scheelite-type NaO4I (space group I41/a) (-1% biaxial strain in the (001) plane) was studied in PET-OMAD-S (machine-learned potential), where its strain energy per atom equals 0.521 meV per atom and its average in-plane stress (tensile positive) equals -0.597 GPa.

Within DFT-HSE06, Nb2PtV (space group P42/mmc, no. 131) (spins alternating (100) planes) (remark: doubtful) is found to have an average volume per atom of 16 A^3/atom.

Within DFT-PBEsol, Hg3S5Zn2 (space group I-4m2, no. 119) is found to have an imaginary refractive index (193 nm) of 1.632.

Al3BInP5 (space group Cm, no. 8) was studied in evGW0@r²SCAN, where its calculated Eg^dir equals 1.993 eV.

Ta2Au3 (space group I4/mmm) was studied in DFT-PBEsol, where its calculated band gap Eg equals 0.0 eV.

Within r²SCAN+D3(BJ), SrCaBi4O8 (space group Cm) is found to have an a of 19.11 angstrom, a lattice parameter b of 4.292 angstrom, a c of 5.944 angstrom, a density of 7.457 g cm⁻³, an avg. NN distance rNN of 2.120 angstrom and a ∠(a, c) of the conventional cell of 94.14 deg.

Within DFT-HSE06, KNbO3 (potassium niobate) (space group Amm2, no. 38) (+4.5% shear strain between [001] and [100]) is found to have an avg. NN distance rNN of 2.042 angstrom, a shortest bond length from Nb to its first coordination sphere of 1.855 angstrom and a longest Nb bond length in the first coordination shell of 2.206 angstrom.

RuPtCuAl (space group F-43m) was studied in DFT-PBEsol (remark: doubtful: the average over energy may be far from the value at the Fermi level itself, and can even change the other way), where its electronic DOS in a window of about ±0.2 eV centered on the Fermi energy equals 1.298 states/eV per atom.

Ge5Hf4V2 (space group Ibam, no. 72) was studied in PET-OMat-S (machine-learned potential), where its G_VRH equals 91.52 GPa, its Young's modulus (Voigt–Reuss–Hill average) equals 225.2 GPa, its isotropic Poisson ratio (VRH) equals 0.230, its isotropic aggregate VP equals 5.000 km s⁻¹, its polycrystalline transverse sound velocity equals 2.961 km s⁻¹ and its Debye temperature ΘD from the average sound velocity equals 379.4 K.

Within DFT-r2SCAN, Hg2SSe2Zn (space group P3m1, no. 156) (at 3 GPa) is found to have an a of 3.838 angstrom, a c of 9.616 angstrom, a density of 8.887 g cm⁻³, an avg. NN distance rNN of 2.694 angstrom, a shortest bond length from Hg to its first coordination sphere of 2.781 angstrom and a longest Hg bond length in the first coordination shell of 2.824 angstrom.

MoTe4W (space group Amm2, no. 38) was studied in r²SCAN+rVV10, where its density equals 8.268 g cm⁻³, its avg. NN distance rNN equals 2.723 angstrom, its a equals 3.558 angstrom, its lattice parameter b equals 14.55 angstrom, its c equals 6.131 angstrom and its mean bond length between the Te site and its 3 nearest neighbours equals 2.725 angstrom.

Within DFT-PBEsol, CaNaSb (space group F-43m, no. 216) is found to have a calculated Eg^dir of 1.864 eV.

C4H4GaI3N2 (space group P-1, no. 2) (+1.6% biaxial strain in the (001) plane) was studied in HSE06+D3(BJ), where its me* equals 4.66 m_e.

Within DFT-r2SCAN, AgF6Pt (space group C2/m, no. 12) is found to have a density of 5.887 g cm⁻³, an avg. NN distance rNN of 1.965 angstrom, an a of 8.893 angstrom, a lattice parameter b of 5.677 angstrom, a c of 5.087 angstrom and a ∠(a, c) of the conventional cell of 113.7 deg.

Within DFT-r2SCAN, Cu2O3S (space group P21/c, no. 14) (+0.8% biaxial strain in the (010) plane) is found to have a photon energy at which the absorption coefficient reaches 10 μm⁻¹ of 2.601 eV, a power reflection coefficient at 589 nm of 20.30 %, an optical constant n at 589 nm of 2.636, an imaginary refractive index (589 nm) of 0.094, an optical constant n at 193 nm of 1.804 and an imaginary refractive index (193 nm) of 0.807.

C10F8N2 (space group P21/c, no. 14) was studied in r²SCAN+D3(BJ) (remark: doubtful), where its hole effective mass (harmonic mean over directions) equals 2.738 m_e.

Within PET-OMat-S (machine-learned potential), Au2Ga2HfMg2 (space group R-3m, no. 166) is found to have a bulk modulus B0 of 86 GPa.

Within r²SCAN+D3(BJ), YSeF (space group C2/m) is found to have a density of 4.936 g cm⁻³, an avg. NN distance rNN of 2.483 angstrom, an a of 9.752 angstrom, a lattice parameter b of 3.985 angstrom, a c of 6.772 angstrom and a ∠(a, c) of the conventional cell of 107.2 deg.

CaF4In2 (space group I4/mmm, no. 139) was studied in M05-2X, where its median energy of optical excitations equals 6.606 eV.

Within DFT-PBEsol, Sc6WO12 (space group R-3) (+1.2% biaxial strain in the (0001) plane) is found to have an average volume per atom of 11 A^3/atom. Experimentally, unstrained Sc6WO12 (R-3) has a volume of 11.64 Å³/atom (diffraction).

Within DFT-HSE06, Cd3HgS3Te (space group P3m1, no. 156) is found to have a calculated band gap Eg of 0.3 eV.

Within DFT-PBEsol, AlInS2 (space group C2/c, no. 15) is found to have a mean bond length between the S site and its 2 nearest neighbours of 2.270 angstrom.

NiTi (space group P-3) (+0.5% uniaxial strain along [0001]) was studied in MACE-MPA-0 (machine-learned potential), where its strain energy per atom equals 0.100 meV per atom and its σ (uniaxial, tension positive) equals 0.473 GPa.

AgCu5Ni2 (space group C2/m, no. 12) (+1% biaxial strain in the (010) plane) was studied in PET-OMat-S (machine-learned potential), where its strain energy per atom equals 1.860 meV per atom and its average in-plane stress (tensile positive) equals 2.408 GPa.